First-principles data

[LDA] CaLaAg2Pb2 (P-3m1): ΔEf = -0.52 eV atom⁻¹
[r²SCAN] Zr₂MoAg intermetallic (P4/mmm): ΔEf = -0.09 eV atom⁻¹
[GGA-PBEsol] B3AlP3As (Pmm2): ΔEf = -0.21 eV atom⁻¹
[r²SCAN] RuAu7 (Fm-3m): ΔEf = 0.23 eV atom⁻¹
[r²SCAN] indium gallium arsenide (InGa₆As₇) (R3m): ΔEf = -0.43 eV atom⁻¹
[BLYP] YAgAl (Imm2) (remark: doubtful: it includes the strain energy of another functional's geometry): ΔEf = -0.50 eV atom⁻¹
[GGA-PBEsol] Ag2In5 (C2/m): ΔEf = 0.02 eV atom⁻¹
[HSE06] Ca2Se3 (P-1): ΔEf = -1.61 eV atom⁻¹
[LDA] cubic MoC: ΔEf = 0.04 eV atom⁻¹ [measured: MoC (phase not stated): formation enthalpy = -28.5 kJ/mol (298.15 K)]
[LAK] cubic LaFeO₃ (Pm3̄m) (remark: doubtful: it includes the strain energy of another functional's geometry): ΔEf = -2.78 eV atom⁻¹ [measured: LaFeO3 (Pnma): formation enthalpy = -1374 kJ/mol (298 K)]
[SevenNet-0 (machine-learned potential)] strontium copper bromide (SrCuBr₄) (I4/mcm): ΔEf = -1.29 eV atom⁻¹
[LDA] BaSrPbRuO6 (F-43m) (remark: not the ground state): ΔEf = -2.02 eV atom⁻¹
[r²SCAN+rVV10] HfZrGeO6 (P3m1) (remark: doubtful: it includes the strain energy of another functional's geometry): ΔEf = -2.94 eV atom⁻¹
[GGA-PBEsol] MoCo₄Pt intermetallic (F4̄3m): ΔEf = -0.05 eV atom⁻¹
[GGA-PBEsol] Sn₂Zn₅Se₂Te₅ (R3m): ΔEf = -0.30 eV atom⁻¹
[PET-OMat-S (machine-learned potential)] Ti₂W₃Sn intermetallic (Cmmm): ΔEf = 0.20 eV atom⁻¹
[PET-MAD-S 1.6 (machine-learned potential)] AgCu₂AsTe₄ (I4̄2m): ΔEf = -0.06 eV atom⁻¹
[r²SCAN] bismuth indium telluride (BiInTe₃) (R3m): ΔEf = -0.02 eV atom⁻¹
[r²SCAN+D3(BJ)] copper sulfide (Cu₂S₃) (R3̄m) (remark: doubtful: the reference from which the result counts may be unsound): ΔEf = -0.08 eV atom⁻¹
[BLYP] HfIr₅Al₄ intermetallic (P4/mmm) (remark: doubtful: it includes the strain energy of another functional's geometry): ΔEf = -0.96 eV atom⁻¹
[SevenNet-l3i5 (machine-learned potential)] Cu₂MgGeS₂Te₂ (C2): ΔEf = -0.42 eV atom⁻¹
[r²SCAN] Ta2VCo3 (P63/mmc): ΔEf = -0.19 eV atom⁻¹
[RPA@r²SCAN] Hf₈Co intermetallic (I4/mmm): ΔEf = 0.13 eV atom⁻¹
[HSE06] FeRh₄ZnPb₂ intermetallic (P4/mmm) (remark: doubtful: it includes the strain energy of another functional's geometry): ΔEf = -0.33 eV atom⁻¹